Calculated properties

## monoclinic ordered Hg0.75Zn0.25Se0.5Te0.25S0.25 (space group Pm, No. 6), +2% biaxial strain in the (001) plane
AM05 results
E_strain: 5.499 meV atom⁻¹
average in-plane stress (tensile positive): 1.523 GPa

## cubic ReMg4N4 (space group P-43m, No. 215)
LAK results
net spin moment: 0.00 μ_B/atom

## monoclinic Co3Fe5B4 (space group Cm, No. 8), -2.4% biaxial strain in the (010) plane
LDA results
lattice constant a: 6.763 Å
b-axis length: 4.199 Å
unit cell dimension c: 6.822 Å
density: 8.559 g/cc
mean nearest-neighbour (NN) spacing: 2.064 Å
shortest center-to-vertex distance in the Co coordination polyhedron: 2.057 Å

## wurtzite InN (space group P6_3mc, No. 186)
PET-MAD-S 1.6 (machine-learned potential) results
remark: without LO-TO splitting
highest optical phonon frequency at Γ: 571 cm-1
experimental value: InN (F-43m): highest zone-centre phonon = 457 cm⁻¹ (film, Raman scattering)

## tetragonal ordered CuIn0.5Ga0.5Se2 (space group I-4, No. 82), +4.5% uniaxial strain along [001]
HSE03 results
calculated minimum direct band gap: 0.715 eV

## monoclinic MnLi2P2O7 (space group C2/c, No. 15)
PBE+U results
lattice constant a: 15.53 Å
b-axis length: 5.012 Å
unit cell dimension c: 9.015 Å
interaxial angle β in the conventional cell: 114.7 degrees

## M'-TaYO4, -1.5% biaxial strain in the (001) plane
HSE06@PBE results
calculated band gap: 5.96 eV
experimental value: unstrained TaYO4 (P2/c): band gap = 5.1 eV (powder, absorption edge and luminescence excitation)

## AgCu2Sn (space group Pmm2)
MACE-MPA-0 (machine-learned potential) results
remark: without LO-TO splitting
highest optical phonon frequency at Γ: 171 cm-1

## Heusler Ru2MnSi, -1.5% biaxial strain in the (001) plane
r2SCAN results
average DOS within approximately ±0.2 eV of the Fermi level: 0.511 states/eV per atom
mean Fermi speed: 3.820 10⁵ m/s
near-E_F spin polarization: 88.69 %
highest spin magnetic moment among all atomic sites: 3.320 μB

## hexagonal ordered W0.5Mo0.5Te2 (space group P-6m2, No. 187), -2.25% biaxial strain in the (0001) plane, other dimensions held
LDA results
calculated minimum direct band gap: 1.026 eV

## Mn2SbCl (space group P-6m2)
PBE results
heat of formation: -0.04 eV atom⁻¹

## hexagonal W3HfC2 (space group P6_3/mmc, No. 194)
LAK results
average DOS within approximately ±0.4 eV of the Fermi level: 0.657 states/eV per atom

## Cd2Sn2S3Te (space group P3m1)
r2SCAN results
average DOS within approximately ±0.2 eV of the Fermi level: 0.048 states/eV per atom

## tetragonal AlTa (space group P4/mmm, No. 123), +2% uniaxial strain along [001], other dimensions held
PET-OMat-S (machine-learned potential) results
remark: without LO-TO splitting
highest optical phonon frequency at Γ: 268 cm-1

## orthorhombic Co5RuTaNb (space group Pmm2, No. 25), at 7.5 GPa
r2SCAN results
maximum first-shell bond length around niobium: 2.597 Å
relative volume change: -2.623 %

## 4H-SiC (space group P6_3mc, No. 186)
revTPSS results
atomic volume: 10.3 Å3/atom
experimental value: SiC (R3m): volume = 10.33 Å³/atom (diffraction)

## ZnAl2O4 spinel (space group Fd-3m), -3% biaxial strain in the (001) plane
revPBE results
atomic volume: 9.6 Å3/atom
experimental value: unstrained ZnAl2O4 (Fd-3m): volume = 9.44 Å³/atom (diffraction)

## GaCuBr4, 2D sheet, +4% biaxial strain in its plane
PBE results
E_strain: 16.16 meV atom⁻¹
mean normal membrane stress (tension positive): 1.420 N/m

## trigonal In5BN4P2 (space group P3m1, No. 156)
TPSS results
calculated band gap: 0.00 eV

## tetragonal Sn3Mg5K2 (space group I4/mmm, No. 139)
LDA results
atomic volume: 27.1 Å3/atom

## Pd2Se3S (space group P21), +0.5% uniaxial strain along [010]
rev-vdW-DF2 results
lattice constant a: 5.783 Å
b-axis length: 5.904 Å
unit cell dimension c: 7.319 Å
density: 6.403 g/cc
mean nearest-neighbour (NN) spacing: 2.359 Å
shortest center-to-vertex distance in the S coordination polyhedron: 2.281 Å

## MgCdSn2O6 (space group R3)
PBE results
electron effective mass: 0.22 m_e

## SnSiO4 (space group P-421m)
PBE0@PBE results
calculated band gap: 4.65 eV

## orthorhombic HfYNO2 (space group Pmma, No. 51)
r2SCAN results
heat of formation: -2.89 eV atom⁻¹

## half-Heusler NiYSb
LDA results
Voigt–Reuss–Hill shear modulus: 66.52 GPa
VRH Young's modulus: 166.1 GPa
C11: 226.2 GPa
C12: 52.11 GPa
C44: 55.50 GPa

## Sr2HfTiO6 (space group Amm2), +1.5% shear strain between [001] and [100]
PBEsol results
electron effective mass: 2.25 m_e

## cubic PbZrBa2O6 (space group Fm-3m, No. 225)
PBEsol results
atomic volume: 15.1 Å3/atom

## rhombohedral NbPb3PO8 (space group R3m, No. 160)
vdW-DF-cx results
electron effective mass: 0.65 m_e

## willemite-II Si3N4 (space group I-43d)
PBE results
atomic volume: 9.8 Å3/atom
experimental value: Si3N4 (P63/m): volume = 10.39 Å³/atom (150 K, diffraction)

## HfTi7Si7Ge (space group Pm), at 4.5 GPa
PBE results
average DOS within approximately ±0.4 eV of the Fermi level: 0.387 states/eV per atom

## monoclinic NbYO4 (space group P2_1/c, No. 14)
SevenNet-l3i5 (machine-learned potential) results
min. optical phonon freq. at Γ (imag. as negative): -159.9 cm-1

## orthorhombic CoB (space group Cmcm, No. 63), +2.4% uniaxial strain along [100]
LDA results
total density of states (TDOS) at E_F: 0.333 states/eV per atom
mean Fermi speed: 3.315 10⁵ m/s
E_strain: 3.541 meV atom⁻¹
uniaxial stress (tension positive): 6.653 GPa